Calculated properties

* YTaN2O in Pmc21: MN12-SX theoretical smallest direct gap 3.127 eV; vs measured: YTaN2O (alloy, Pnma): band gap 2.1 eV (diffuse reflectance)
* cesium copper selenide CsCuSe in #63, +2.4% uniaxial strain along [100]: DFT-HSE06 theoretical smallest direct gap 2.728 eV, energy relative to the unstrained cell 1.075 meV/atom, uniaxial stress, positive in tension 0.382 GPa
* ordered PbGeS0.5Te1.5 in #160: DFT-PBEsol theoretical smallest direct gap 0.527 eV
* YSi2TaO8 in #119: DFT-HSE06 theoretical smallest direct gap 5.272 eV, hole mass (harmonic mean over directions) 2.405 m_e
* Ge5S2Se2Te in R3m: DFT-HSE06 theoretical smallest direct gap 0.877 eV, hole mass (harmonic mean over directions) 0.469 m_e
* MgZn4STe4 in I-4: PBE0-1/3 theoretical smallest direct gap 3.623 eV, shear modulus (Hill average) 23.38 GPa, Young's modulus (Hill average) 60.89 GPa, elastic constant C11 77.31 GPa, elastic constant C12 35.04 GPa, elastic constant C13 41.14 GPa
* Sr2GeS4 in #11: DFT-PBEsol theoretical smallest direct gap 2.238 eV
* In2BaS2Se2 in #66: AM05 theoretical smallest direct gap 2.052 eV
* rubidium lithium sulfide RbLiS in #187: revPBE0 theoretical smallest direct gap 4.383 eV
* strontium cadmium iodide Sr2CdI6 in #162: DFT (LDA) theoretical smallest direct gap 2.294 eV
* CsGeSe3 in #2, on the lattice of CsSnSe3: DSH theoretical smallest direct gap 2.590 eV
* Al2GaP2As in #156, +2% uniaxial strain along [11-20], other dimensions held: DFT-HSE06 theoretical smallest direct gap 2.316 eV
* AuBa2O2Cl in #166, +2% biaxial strain in the (11-20) plane: DFT-HSE06 theoretical smallest direct gap 3.606 eV
* LiBSnO4 in I-4: WC theoretical smallest direct gap 3.262 eV
* Tl3IBr2 in #71: DFT (LDA) theoretical smallest direct gap 1.339 eV
* Be3N2 in P63/mmc, +1.2% biaxial strain in the (0001) plane: RS-DDH theoretical smallest direct gap 6.643 eV; vs measured: Be3N2 (Ia-3): band gap 3.8 eV (film, ellipsometry)
* C3IN in #11: r2SCAN+D4+SOC theoretical smallest direct gap 3.384 eV
* TiPtSi in F-43m, at 6 GPa: DFT-HSE06 theoretical smallest direct gap 2.713 eV
* Cs4ZnP2 in R-3m, +1.6% biaxial strain in the (0001) plane: DFT-HSE06 theoretical smallest direct gap 1.708 eV
* ZrHfN2O in #107, at 12 GPa: LDA (VWN) theoretical smallest direct gap 2.040 eV
* Cs2Ga2As2O in C2/m, +4.5% shear strain between [100] and [010]: mTASK theoretical smallest direct gap 1.889 eV
* ZnCu2GeS2Se2 in #42, on the lattice of Cu2ZnSiS2Se2: DFT-HSE06 theoretical smallest direct gap 1.262 eV; vs measured: ZnCu2GeS2Se2 (alloy, I-4): band gap 1.69 eV (film, external quantum efficiency edge)
* AlSiTe3 in #12: GLLB-SC theoretical smallest direct gap 2.245 eV
* ordered Mg0.5Zn0.5S0.75Te0.25 in #38, at 2 GPa: r2SCAN+rVV10 theoretical smallest direct gap 1.569 eV